Simulation summary

| compound | symmetry | system | functional | remark | result | expt. |
|---|---|---|---|---|---|---|
| akimotoite (MgSiO3) | R-3, #148 | (0001) slab, 18.3 Å film | PBE+D3(BJ) | doubtful: it includes the strain energy of another functional's geometry | surface formation energy 1.50 J/m² | - |
| SnPtS4 | C2/m, #12 | - | PBE+D3(BJ) | - | V/N 20.4 Å^3/atom | - |
| W4SeTe7 | Pm | - | PBE+D3(BJ) | - | electronic density of states near the Fermi level (within about 0.4 eV) 0.287 states/eV per atom | - |
| W2Mo(001) surface | I4/mmm, #139 | 18.9 Å film | EAM (force field) | - | surface formation energy 3.21 J/m² | - |
| TaVC2 | P4/mmm | (110) surface, 8.6 Å film | r²SCAN | - | WF 3.77 eV | - |
| AlB2P3(11-20) surface | P3m1, #156 | 6.8 Å film | HSEsol | - | calculated minimum direct band gap 1.477 eV | - |
| MgIn | Amm2, #38 | - | PET-MAD-S 1.6 (machine-learned potential) | - | V/N 22.8 Å^3/atom | MgIn (P4/mmm): volume = 23.03 Å³/atom (diffraction) |
| MnPtFe6 | P4/mmm | neutral Fe-on-Mn antisite, 32-atom cell | PBEsol | doubtful | electronic density of states near the Fermi level (within about 0.4 eV) 1.259 states/eV per atom; electron spin polarization in an energy window around EF -4.86 %; total spin moment per cell 27.29 Bohr magnetons; maximum local spin moment 2.160 Bohr magnetons | - |
| LiCd | P-6m2 | - | PBE | - | electronic density of states near the Fermi level (within about 0.4 eV) 0.391 states/eV per atom | - |
| Co2RuNi2Si10 | Imm2, #44 | - | GFN1-xTB (tight binding) | - | Debye characteristic temperature from elastic data 300.1 K | - |
| Cr2GaC MAX phase(10-10) surface | - | 9.8 Å film | r²SCAN | - | electronic density of states near the Fermi level (within about 0.2 eV) 0.546 states/eV per atom; electron spin polarization in an energy window around EF 13.39 %; maximum local spin moment 2.278 Bohr magnetons | - |
| Fe2CoNi | I4/mmm, #139 | - | SevenNet-l3i5 (machine-learned potential) | - | bulk modulus 189 GPa | - |
| rock-salt CaTe(110) surface | Fm-3m, #225 | 11.1 Å film | LDA | - | ionization potential (IP) 4.06 eV | - |
| Pb3S2Se | P-3m1 | (11-20) surface, 6.3 Å film | LDA | - | WF 4.40 eV | - |
| WS2 | P63/mmc | sheet, 1 layer | GLLB-SC | - | calculated minimum direct band gap 2.577 eV | bulk WS2 (P63/mmc): smallest direct gap = 2.0 eV (300 K, A exciton transition energy, exciton binding not added) |
| Sc2TiSiO7(010) surface | Cm, #8 | 8.7 Å film | PBEsol | - | ionization potential (IP) 6.41 eV | - |